DFT results

Compound & Space group & Case & Method & Result & experimental value \\
\hline
CuAu-type NaBi & - & - & PBE & elastic stiffness constant C33 47.60 GPa; elastic stiffness constant C44 10.73 GPa; ν (Hill average) 0.279; longitudinal sound speed in the polycrystalline material 2.724 km s⁻¹; vt (polycrystal) 1.508 km s⁻¹; Debye temperature from elastic constants 162.6 K & Debye temperature = 140 K (tetragonal, calorimetric, low-temperature heat capacity) \\
tetragonal ordered Sc0.5In0.5N & P4/mmm, #123 & - & PBEsol & elastic stiffness constant C33 310.7 GPa; elastic stiffness constant C44 129.2 GPa & - \\
tetragonal YScN2 & P4/mmm, #123 & - & r2SCAN & elastic stiffness constant C33 372.4 GPa; elastic stiffness constant C44 148.6 GPa; ν (Hill average) 0.195; longitudinal sound speed in the polycrystalline material 8.575 km s⁻¹; vt (polycrystal) 5.281 km s⁻¹; Debye temperature from elastic constants 735.4 K & - \\
rutile TiO2 & P42/mnm & - & r2SCAN & elastic stiffness constant C33 514.7 GPa; elastic stiffness constant C44 127.3 GPa; ν (Hill average) 0.283 & C33 = 469.9 GPa (rutile, single crystal), C44 = 123.9 GPa (rutile, single crystal), Poisson's ratio = 0.28 (296 K, purity 99.6%, sample density 4.01 g/cm3) \\
hexagonal ZrNbB4 & P6/mmm, #191 & in the TiNbB4 lattice & PBEsol & elastic stiffness constant C33 641.4 GPa; elastic stiffness constant C44 350.1 GPa; ν (Hill average) 0.198; longitudinal sound speed in the polycrystalline material 10.41 km s⁻¹; vt (polycrystal) 6.392 km s⁻¹; Debye temperature from elastic constants 1020 K & - \\
trigonal GaAl2P3 & P3m1, #156 & - & PBEsol & elastic stiffness constant C33 169.1 GPa; elastic stiffness constant C44 42.25 GPa & - \\
trigonal elemental selenium & - & - & PBE+D3(BJ) & elastic stiffness constant C33 99.28 GPa; elastic stiffness constant C44 40.12 GPa; ν (Hill average) 0.207; longitudinal sound speed in the polycrystalline material 3.247 km s⁻¹; vt (polycrystal) 1.974 km s⁻¹; Debye temperature from elastic constants 224.0 K & C33 = 74.1 GPa (hexagonal, single crystal, 300 K), C44 = 14.9 GPa (hexagonal, single crystal, 300 K), Poisson's ratio = 0.27, longitudinal speed of sound = 3350 m/s (293 K), Debye temperature = 151 K (trigonal, measured at about half the Debye temperature); Se (amorphous): transverse speed of sound = 0.96 km/s (290 K) \\
WZ indium monophosphide & - & - & PBE+D3(BJ) & elastic stiffness constant C33 127.7 GPa; elastic stiffness constant C44 25.52 GPa; ν (Hill average) 0.292; Vickers hardness HV from an empirical formula 4.681 GPa; longitudinal sound speed in the polycrystalline material 4.727 km s⁻¹; vt (polycrystal) 2.563 km s⁻¹ & InP (F-43m): microindentation hardness = 4.1 GPa, longitudinal speed of sound = 5.16 km/s; InP (zincblende, F-43m): Poisson's ratio = 0.369 (single crystal, 300 K, stress and transverse strain within {111} plane, from measured elastic constants, ultrasonic wave velocities), transverse speed of sound = 3.103 km/s (300 K, one of two shear modes) \\
wurtzite boron nitride & - & - & LDA & elastic stiffness constant C33 1092 GPa; elastic stiffness constant C44 343.7 GPa; ν (Hill average) 0.125; Vickers hardness HV from an empirical formula 60.79 GPa; longitudinal sound speed in the polycrystalline material 16.23 km s⁻¹; vt (polycrystal) 10.63 km s⁻¹ & Knoop hardness = 33.3 GPa (Knoop microhardness), longitudinal speed of sound = 16000 m/s (wurtzite, orientational average, inelastic X-ray scattering), transverse speed of sound = 11450 m/s, or 11.45 km/s (wurtzite, orientational average, inelastic X-ray scattering); BN (cubic, F-43m): Poisson's ratio = 0.12 (polycrystal, 298 K) \\
trigonal PbSi3C2Ge2 & P3m1, #156 & - & GFN1-xTB (tight binding) & elastic stiffness constant C33 139.1 GPa; elastic stiffness constant C44 7.29 GPa & - \\
tetragonal ordered Si0.5Ge0.5 & I-4m2, #119 & - & PBE & elastic stiffness constant C33 128.7 GPa; elastic stiffness constant C44 65.87 GPa; ν (Hill average) 0.199; Vickers hardness HV from an empirical formula 8.342 GPa; longitudinal sound speed in the polycrystalline material 6.234 km s⁻¹; vt (polycrystal) 3.820 km s⁻¹ & - \\
trigonal Y3Sc2InSb6 & P3m1, #156 & - & PBEsol & elastic stiffness constant C33 89.80 GPa; elastic stiffness constant C44 37.17 GPa; ν (Hill average) 0.309; longitudinal sound speed in the polycrystalline material 4.086 km s⁻¹; vt (polycrystal) 2.150 km s⁻¹; Debye temperature from elastic constants 238.2 K & - \\